{"compound": "GaInSc4N6", "space_group": "C2/m, #12", "method": "LDA", "remark": "doubtful: it includes the strain energy of another functional's geometry", "heat of formation [eV/atom]": -1.61}
{"compound": "TiSnPb2O6", "space_group": "Fm-3m, #225", "system": "at p = 1.5 GPa", "method": "r2SCAN", "effective mass of electrons [m_0]": 0.30}
{"compound": "CsGeI2Br", "space_group": "Pmmm, #47", "system": "biaxially strained by +1% in the (001) plane", "method": "PBEsol", "remark": "without LO-TO splitting", "highest optical phonon frequency at Γ [cm-1]": 141}
{"compound": "GaInN2", "space_group": "P3m1, #156", "system": "P3m1 ordered phase, 25% dissimilar pairs", "method": "PBEsol", "lattice constant a [Å]": 3.354, "length of lattice vector c [Å]": 11.00, "theoretical density [g/cc]": 6.586, "average nearest-neighbour interatomic distance [Å]": 2.009}
{"compound": "zinc telluride (ZnTe)", "space_group": "P63mc, #186", "system": "at p = 6 GPa", "method": "PBEsol", "volumetric change [%]": -9.090}
{"compound": "AuS", "space_group": "P63mc", "method": "MACE-MPA-0 (machine-learned potential)", "C44 [GPa]": 6.56, "Poisson's ratio (Voigt–Reuss–Hill average)": 0.463}
{"compound": "Ag3LiCl2Br2", "space_group": "P4mm, #99", "system": "uniaxially strained by -2% along [100]", "method": "PBE", "mean atomic volume [Å³/atom]": 22.9}
{"compound": "rock-salt vanadium nitride", "space_group": "Fm-3m, #225", "method": "LDA", "electronic density of states near the Fermi level (within about 0.2 eV) [states/eV per atom]": 0.769, "average electron speed at the Fermi level [10⁵ m/s]": 4.645, "Hill shear modulus [GPa]": 181.8, "Hill-averaged Young's modulus [GPa]": 467.7, "C11 [GPa]": 745.6, "C12 [GPa]": 173.9, "experiment": "shear modulus 142 GPa (NaCl type), Young's modulus 380 GPa (cubic, 298 K); VN (Fm-3m): C12 135 GPa (film, line-focus acoustic microscopy); VN (cubic, Fm-3m): C11 530 GPa (epitaxial single-crystal film on MgO(001), 1.2 um thick, SAW velocity directional variation)"}
{"compound": "SnGeO4", "space_group": "P321, #150", "system": "at p = 0.5 GPa", "method": "PBE0@PBE", "computed bandgap energy [eV]": 4.74}
{"compound": "WS2", "space_group": "P63/mmc", "system": "on the lattice of WSe2", "method": "LDA", "incompressibility [GPa]": 24, "experiment": "unstrained WS2 (P63/mmc): bulk modulus 61 GPa"}
{"compound": "In4CoSr", "space_group": "Pmma, #51", "method": "PBE", "mean atomic volume [Å³/atom]": 24.0}
{"compound": "MgBe3O4", "space_group": "I-42m, #121", "method": "r2SCAN+rVV10", "Hill shear modulus [GPa]": 106.5, "Hill-averaged Young's modulus [GPa]": 270.4, "C11 [GPa]": 301.2, "C12 [GPa]": 141.3, "C13 [GPa]": 155.9}
{"compound": "Sn3GeO4", "space_group": "Cm, #8", "system": "uniaxially strained by -1% along [001]", "method": "rev-vdW-DF2", "mean atomic volume [Å³/atom]": 16.9}
{"compound": "Be3C2Ge", "space_group": "P63/mmc", "method": "PET-OMat-S (machine-learned potential)", "heat of formation [eV/atom]": 0.48}
{"compound": "Cu3Au3Sn2", "space_group": "Amm2", "method": "PET-OMat-S (machine-learned potential)", "heat of formation [eV/atom]": -0.02}
{"compound": "gallium antimonide (GaSb)", "space_group": "P4/mmm, #123", "system": "at p = 3 GPa", "method": "revPBE+SOC", "electronic density of states near the Fermi level (within about 0.2 eV) [states/eV per atom]": 0.450}
{"compound": "delafossite ScCuO2", "space_group": "R-3m", "system": "-1.2% uniaxial strain along [0001]", "method": "PBEsol", "static dielectric constant": 13.4}
{"compound": "W2TaN3", "space_group": "P-6m2, #187", "method": "PET-OMat-S (machine-learned potential)", "mean atomic volume [Å³/atom]": 10.6}
{"compound": "α-Al2O3", "space_group": "R-3c", "system": "-2.4% biaxial strain in the (0001) plane", "method": "LAK", "directionally averaged hole effective mass (harmonic mean) [m_0]": 1.270}
{"compound": "ZrTi3O8", "space_group": "P2", "system": "at 5 GPa", "method": "PBEsol", "remark": "without LO-TO splitting", "highest optical phonon frequency at Γ [cm-1]": 813}
{"compound": "Ni5MnPtFe7", "space_group": "P4mm, #99", "method": "MACE-MPA-0 (machine-learned potential)", "incompressibility [GPa]": 174}
{"compound": "RuCo7", "space_group": "Im-3m, #229", "method": "PBEsol", "electronic density of states near the Fermi level (within about 0.2 eV) [states/eV per atom]": 1.470, "spin polarization around the Fermi energy [%]": -75.10, "largest atomic spin magnetic moment [μ_B]": 1.836}
{"compound": "GaIn2Cu3Se6", "space_group": "P-4m2, #115", "system": "+1% biaxial (001) strain at constant perpendicular cell length", "method": "r2SCAN", "computed bandgap energy [eV]": 0.00}
{"compound": "IrTiO4", "space_group": "P21/c, #14", "method": "PBE", "mean atomic volume [Å³/atom]": 10.8}